- tetragonal selenium dichloride in P41212, tetragonal: r2SCAN+D4 mean atomic volume 30 Å^3/atom
- orthorhombic CsHBr2 in Pnma, orthorhombic: r2SCAN+rVV10 mean atomic volume 31 Å^3/atom
- rhombohedral NaSeH in R3m, rhombohedral: r2SCAN+rVV10 mean atomic volume 19 Å^3/atom
- hexagonal SrCuSi in P-6m2, hexagonal: DFT (PBEsol) mean atomic volume 22 Å^3/atom
- monoclinic Li2BAsO4 in Pc, monoclinic: DFT (PBEsol) mean atomic volume 15 Å^3/atom
- rhombohedral Ca3Y5P4 in R3m, rhombohedral: r2SCAN meta-GGA mean atomic volume 30 Å^3/atom
- trigonal BaMg2CoH7 in P3m1, trigonal: r2SCAN+rVV10 mean atomic volume 11 Å^3/atom
- Na2Al2SeS3 in Fmm2: r2SCAN meta-GGA mean atomic volume 21 Å^3/atom
- cubic Li3NbS4 in Pm-3m, cubic: r2SCAN+rVV10 mean atomic volume 15 Å^3/atom
- cubic RbSb(BF4)F3 in P213, cubic: r2SCAN meta-GGA mean atomic volume 17 Å^3/atom
- tetragonal IrInGa2 in P42/mnm, tetragonal: r2SCAN meta-GGA mean atomic volume 19 Å^3/atom
- orthorhombic Ra2TiO4 in Cmcm, orthorhombic: r2SCAN+rVV10 mean atomic volume 16 Å^3/atom
- monoclinic TlIn5S8 in Cm, monoclinic: r2SCAN meta-GGA mean atomic volume 24 Å^3/atom
- cubic Mg3Tl in Fm-3m, cubic: DFT (PBEsol) mean atomic volume 23 Å^3/atom
- orthorhombic magnesium indium selenide in Imma, orthorhombic: r2SCAN+rVV10 mean atomic volume 25 Å^3/atom
- Cs2SrSnBr6 in I4/m: r2SCAN+rVV10 mean atomic volume 39 Å^3/atom
- rhombohedral V4C3H in R-3m, rhombohedral: r2SCAN meta-GGA mean atomic volume 9 Å^3/atom
- hexagonal Ra2Pt in P63mc, hexagonal: r2SCAN meta-GGA mean atomic volume 49 Å^3/atom
- trigonal SrBeAsH in P3m1, trigonal: HSE06 hybrid DFT mean atomic volume 16 Å^3/atom
- Tc2Al2Ge in P3m1: r2SCAN meta-GGA mean atomic volume 16 Å^3/atom
- CoNiBe3 in P2/m: r2SCAN meta-GGA mean atomic volume 8 Å^3/atom
- Na2SO4 in C2: r2SCAN meta-GGA mean atomic volume 14 Å^3/atom [experiment: Na2SO4 (Cmcm): volume 12.57 Å³/atom (diffraction)]
- NaCl-type tin telluride, spin-restricted: r2SCAN meta-GGA mean atomic volume 32 Å^3/atom [experiment: SnTe (Fm-3m): volume 31.55 Å³/atom (diffraction)]
- triclinic KNaAs2Te4 in P1, triclinic: r2SCAN+rVV10 mean atomic volume 35 Å^3/atom
- tetragonal CsClF in I4/mmm, tetragonal: r2SCAN meta-GGA mean atomic volume 29 Å^3/atom
- monoclinic sodium triborate in C2, monoclinic: r2SCAN+rVV10 mean atomic volume 10 Å^3/atom [experiment: NaB3O5 (P21/c): volume 11.12 Å³/atom (diffraction)]
- tetragonal copper(I) tetraiodomercurate(II) in P-42m, tetragonal: r2SCAN meta-GGA mean atomic volume 34 Å^3/atom [experiment: volume 32.40 Å³/atom (diffraction)]
- K2LiAlP2 in Ibam: r2SCAN+rVV10 mean atomic volume 23 Å^3/atom
- K7Li3Au2 in Amm2: r2SCAN meta-GGA mean atomic volume 50 Å^3/atom
- claudetite (As2O3) in P21/c: r2SCAN+D4 mean atomic volume 16 Å^3/atom [experiment: volume 15.30 Å³/atom (diffraction)]
- Rh2TiSn in Fm-3m: r2SCAN meta-GGA mean atomic volume 16 Å^3/atom
- orthorhombic Sr2Al2SnSi in Pmm2, orthorhombic: r2SCAN meta-GGA mean atomic volume 27 Å^3/atom